GGA-PBE run on rock salt ZrN (remark: doubtful) finished: mean nearest-neighbor separation = 2.298 angstrom
GGA-PBEsol run on wurtzite InSb finished: mean nearest-neighbor separation = 2.810 angstrom, unit-cell parameter a = 4.581 angstrom, unit-cell edge length c = 7.538 angstrom, mean separation ⟨d⟩ between indium and its 4 closest neighbors = 2.812 angstrom; vs experiment: InSb (P63mc): a = 4.571, c = 7.522 Å (nanostructure, X-ray diffraction)
GGA-PBEsol run on LuSc in P-6m2 finished: mean nearest-neighbor separation = 3.259 angstrom, unit-cell parameter a = 3.377 angstrom, unit-cell edge length c = 5.222 angstrom, mean separation ⟨d⟩ between lutetium and its 12 closest neighbors = 3.318 angstrom